DD-r2SCANH gives ZnCdGeSe4 in I-4 a computed band gap of 2.86 eV.
HSE06 predicts that YIn2AlN4 in Cmmm (at the lattice parameters of ScIn2AlN4) has a computed band gap of 1.99 eV.
HISS gives Au2InGaTe4 in I-42m (at the lattice parameters of Ag2InGaTe4) a computed band gap of 0.19 eV.
HSE06 gives Ru2Co2Ni in P2/m ((001) biaxial strain, ε = -3%) a computed band gap of 0.00 eV.
rSCAN predicts that O1-NiO2 (+3.6% [1-100]/[0001] shear strain) has a computed band gap of 1.34 eV.
GW (G0W0@HSE06) gives KCuF2 in R-3m a computed band gap of 5.79 eV.
HSE06 gives CsK2Cl3 in P-3m1 (at the lattice parameters of CsK2Br3) a computed band gap of 5.82 eV.
HISS+SOC gives RbAu2PTe4 in I222 a computed band gap of 1.40 eV.
Experiment gives unstrained Ta3Au (A15, Pm-3n) a band gap of 0 eV (a metal, no gap). HSE06 predicts that A15 Ta3Au in Pm-3n (-0.5% biaxial strain in the (001) plane) has a computed band gap of 0.00 eV.
optB88-vdW gives Hf2InN in P63/mmc ((11-20) biaxial strain, ε = +3%) a computed band gap of 0.00 eV.
evGW@r2SCAN gives K3InBr4 in I4/mmm (+2.4% biaxial strain in the (001) plane) a computed band gap of 4.99 eV.
r2SCAN gives SnSi5C6 in P3m1 a computed band gap of 1.10 eV.
SCAN0 gives CaBi2O6 in P-31m a computed band gap of 3.55 eV.
GLLB-SC predicts that Sn2SeS in Pmc21 has a computed band gap of 1.02 eV.
LDA gives BeZn2CdSeTe3 in Pm a computed band gap of 0.69 eV.
PBEsol gives Mg2Y2LuIn in P-3m1 (-1.5% biaxial strain in the (0001) plane) a computed band gap of 0.00 eV.
Measurements on ZnO (hexagonal) find a band gap of 3.3 eV (4 K, direct). HSE06 predicts that rock-salt ZnO in Fm-3m has a computed band gap of 2.65 eV.
Experimentally, unstrained Cu2CdSnSe4 (I-42m) has a band gap of 0.89 eV. HISS gives Cu2CdSnSe4 in I-42m (on the lattice of Cu2ZnSnSe4) a computed band gap of 1.18 eV.
HSEsol predicts that Hf2TaC2 in R-3m (at the lattice parameters of Hf2ZrC2) has a computed band gap of 0.00 eV.
Measurements on unstrained GeO2 (rutile, P42/mnm) find a band gap of 4.68 eV (10 K, optical absorption). GW (G0W0@r2SCAN) predicts that β-cristobalite-type GeO2 in I-42d (+3% biaxial strain in the (001) plane) has a computed band gap of 6.85 eV.
BLYP gives CdPt2In in Pmm2 (remark: doubtful) a computed band gap of 0.00 eV.
LC-ωPBE predicts that Sr2ScNbO6 in R-3 has a computed band gap of 10.13 eV.
Experimentally, unstrained S (Fddd) has a band gap of 2.5 eV. r2SCAN+D3(BJ) gives S in P3221 (+1.2% shear strain between [1-100] and [11-20]) a computed band gap of 2.17 eV.
r2SCAN gives Ag2Al5 in C2/m a computed band gap of 0.00 eV.
GW (G0W0@HSE06) predicts that LaTaO4 in C2/c has a computed band gap of 6.20 eV.
HSE06 predicts that SnHg2ZnTe4 in P3m1 has a computed band gap of 0.62 eV.
HSE06 predicts that SrAl2TiO6 in R-3 has a computed band gap of 5.09 eV.
r2SCAN+SOC gives Mg2Pd3Ga in P-3m1 a computed band gap of 0.00 eV.
HSE06 gives GaAl2P3 in I-4m2 ((001) biaxial strain, ε = +2%) a computed band gap of 2.09 eV.
sX-LDA predicts that MgTi2C in P63/mmc has a computed band gap of 0.00 eV.
BEEF-vdW gives Y2ZnC in P63/mmc a computed band gap of 0.00 eV.
r2SCAN predicts that RbPbBr3 in Pnma has a computed band gap of 3.22 eV.